Computed values

GGA-PBEsol gives Na2SeO4 (space group Cmcm) a direction-averaged hole mass mh (harmonic mean) of 3.245 m_0.

r²SCAN predicts that AlGa4NP4 (space group P1, triclinic) (biaxially strained by -2.4% in the (001) plane) has a direction-averaged hole mass mh (harmonic mean) of 0.368 m_0, a strain energy per atom of 13.46 meV atom⁻¹ and a mean in-plane stress (negative in compression) of -5.063 GPa.

r²SCAN+D3(BJ) gives SnAu2Cl8 (space group P-1) (remark: doubtful) a direction-averaged hole mass mh (harmonic mean) of 1.280 m_0.

HSE06+D3(BJ) gives XeC2O4F2 (space group C2/m, monoclinic) (at p = 1.5 GPa) (remark: doubtful) a direction-averaged hole mass mh (harmonic mean) of 4.496 m_0.

LAK predicts that silver indium selenide (AgInSe2) (space group P42/m, tetragonal) (+1% uniaxial deformation along [100]) has a direction-averaged hole mass mh (harmonic mean) of 1.064 m_0.

GGA-PBEsol predicts that MgBe2Zn3Te6 (space group P3m1) has a direction-averaged hole mass mh (harmonic mean) of 0.311 m_0.

HLE17 predicts that xenon tetrafluoride (XeF4) (space group I4/m, tetragonal) (at p = 4 GPa) has a direction-averaged hole mass mh (harmonic mean) of 2.759 m_0.

DFT-LDA predicts that SnGe3O8 (space group C2/m, monoclinic) has a direction-averaged hole mass mh (harmonic mean) of 1.376 m_0.

rev-vdW-DF2 gives HfZr3S4Se4 (space group P3m1, trigonal) a direction-averaged hole mass mh (harmonic mean) of 0.291 m_0.

HSE06+D3(BJ) predicts that C10F22 (space group P-1, triclinic) (remark: doubtful) has a direction-averaged hole mass mh (harmonic mean) of 6.409 m_0.

DFT-LDA gives C12H9NOS2 (space group P21/c) a direction-averaged hole mass mh (harmonic mean) of 2.095 m_0.

Experiment gives unstrained CdTe (F-43m) a hole mass of 0.63 m_e. mTASK predicts that wurtzite cadmium telluride (+3.6% shear deformation between [11-20] and [1-100]) has a direction-averaged hole mass mh (harmonic mean) of 0.337 m_0.

AM05 predicts that RbKZnS (space group F-43m, cubic) has a direction-averaged hole mass mh (harmonic mean) of 0.645 m_0 and an elastic modulus C12 of 16.26 GPa.

Measurements on GaSe (P63mc) find a hole mass of 2.16 m_e (film, 1 layer, in the basal plane, room-temperature ARPES). GLLB-SC predicts that 4H-gallium selenide (+1.5% shear deformation between [1-100] and [11-20]) has a direction-averaged hole mass mh (harmonic mean) of 0.323 m_0.

DFT-LDA predicts that KAg2AuS2 (space group C2/c, monoclinic) has a direction-averaged hole mass mh (harmonic mean) of 0.506 m_0.

GGA-PBEsol predicts that Sr4TaVN2O6 (space group Amm2, orthorhombic) (remark: doubtful) has a direction-averaged hole mass mh (harmonic mean) of 1.019 m_0.